[SevenNet-l3i5 (machine-learned potential)] rhombohedral CaSnC₂O₆ [R3̄], -1.5% biaxial strain in the (0001) plane: average volume per atom = 13.5 Å3/atom
[HISS] orthorhombic Ta₂TiMoSi₄ [Pmm2], +1% uniaxial strain along [010]: near-Fermi-level density of states (DOS, window half-width ≈ 0.2 eV) = 0.299 states/eV per atom, energy difference ΔE with respect to the unstrained lattice = 1.514 meV/atom, uniaxial stress (tension positive) = 2.675 GPa
[RS-DDH] orthorhombic BaSr₃O₈ [Fmmm], -1% uniaxial strain along [001]: theoretical band gap = 5.35 eV
[PBEsol] rhombohedral BeZn₆Se₇ [R3m]: C13 = 39.43 GPa, C33 = 126.0 GPa, C44 = 26.87 GPa, Poisson's ratio (Hill) = 0.302, longitudinal wave speed c_L in a polycrystal = 4.525 km s⁻¹, transverse elastic wave velocity in the polycrystal = 2.411 km s⁻¹
[PBEsol] triclinic CoAg₂Sb₈ [P1̄], on the lattice of CoNi2Sb8: average distance from each atom to its closest neighbor = 2.542 Å, ⟨d⟩ from the Ag site to its 7 NNs = 2.801 Å
[r²SCAN] trigonal PtCu₂Al₃ [P3̄m1]: near-Fermi-level density of states (DOS, window half-width ≈ 0.2 eV) = 0.210 states/eV per atom
[PET-MAD-S 1.6 (machine-learned potential)] ZrTi5AlAs2 [Amm2]: formation energy from the elements = -0.67 eV/atom
[PBEsol] monoclinic magnesium metavanadate (MgV₂O₆) [C2/m]: strong-absorption onset (α = 10 μm⁻¹) = 3.087 eV, index of refraction at 589 nm = 2.469, absorption index k at 589 nm = 0.000, index of refraction at 193 nm = 1.869
[PET-OMat-S (machine-learned potential)] NaHg2GaS4 [P1]: transverse elastic wave velocity in the polycrystal = 1.622 km s⁻¹, θ_D from elastic constants = 184.6 K
[r²SCAN] rhombohedral CaLa₂ZrO₆ [R3̄]: strong-absorption onset (α = 10 μm⁻¹) = 5.145 eV, optical reflectance for 589 nm light = 12.96 %, index of refraction at 589 nm = 2.125, absorption index k at 589 nm = 0.000, index of refraction at 193 nm = 2.479, absorption index k at 193 nm = 1.223
[WC] hexagonal silicon dioxide (SiO₂) [P6₃22]: average volume per atom = 15.5 Å3/atom [experiment: SiO2 (P3221): volume = 12.55 Å³/atom (diffraction)]
[MACE-MPA-0 (machine-learned potential)] WCu7 [Fm-3m] (remark: without LO-TO splitting): highest-frequency Γ mode without LO–TO splitting = 222 cm-1
[PET-OMat-S (machine-learned potential)] tetragonal Ca₂Ni₄AgBi₃ [P4̄m2] (remark: without LO-TO splitting): highest-frequency Γ mode without LO–TO splitting = 205 cm-1
[LDA] CsTiI3 [P63/mmc]: magnetization M = 0.28 μ_B/atom
[PBEsol] tetragonal Ti₂Al₃ [I4/mmm]: near-Fermi-level density of states (DOS, window half-width ≈ 0.2 eV) = 0.706 states/eV per atom, shear modulus (VRH average) = 48.83 GPa, polycrystalline Young's modulus (Hill) = 127.7 GPa, C11 = 209.7 GPa, C12 = 44.69 GPa, C13 = 82.98 GPa
[PBEsol] cubic lead zinc tungstate (Pb₂ZnWO₆) [Fm3̄m]: average volume per atom = 12.6 Å3/atom